Calculated properties

Experimentally, ScPO4 (I41/amd) has a = 6.573, c = 5.792 Å (powder X-ray diffraction).
Task: estimate the revPBE result for zircon-type ScPO4 (I41/amd).
Answer: length of lattice vector a 6.744 Å and c-axis lattice parameter 5.839 Å

In the lab, Dy (P63/mmc) shows an ordered moment of 9.5 μB (for Dy, same in ferromagnetic and helical states, neutron diffraction).
Task: estimate the PBE result for hcp Dy (remark: 4f moments left out).
Answer: μ_spin(Dy) 0.00 μ_B

In experiments on ZrGeTe4 (Cmc21), the band gap is 0.5 eV (photoresponse onset).
Task: estimate the PBEsol-1/2 result for ZrGeTe4 (Cmc2_1) (at the r2SCAN+rVV10 geometry).
Answer: calculated E_gap 0.4 eV

In the lab, MgTi2O5 (Cmcm) shows a volume of 11.37 Å³/atom (diffraction).
Q: What does BEEF-vdW give for pseudobrookite-type MgTi2O5?
A: The cell volume per atom is 12 Å^3/atom.

Task: estimate the HSE06 result for Ba2V4Te3O18 (C2/c).
Answer: length of lattice vector a 19.978 Å, lattice parameter b 5.781 Å, c-axis lattice parameter 14.867 Å and β angle 99.24 °

Q: What does SCAN give for Bi2I4O13 (P2_12_12_1)?
A: The formation energy per atom is -0.6 eV/atom.

Measurements on ZnSiP2 (I-42d) find a refractive index of 3.31 (at 600 nm, in the basal plane, 300 K) and a size of the birefringence of 0.0065 (at 2066 nm, 77 K).
Q: What does r2SCAN with independent particles and G0W0's gap, at 589 nm give for chalcopyrite ZnSiP2 (I-42d) (geometry: r2SCAN)?
A: The RI is 3.22 and the birefringence is 0.0229.

Experiment gives ZrS3 (P21/m) a formation enthalpy of -619.8 kJ/mol (powder, assessed value from Chemical Thermodynamics of Zirconium).
Q: What does OFR2 give for ZrS3 (P2_1/m)?
A: The formation energy per atom is -1.4 eV/atom.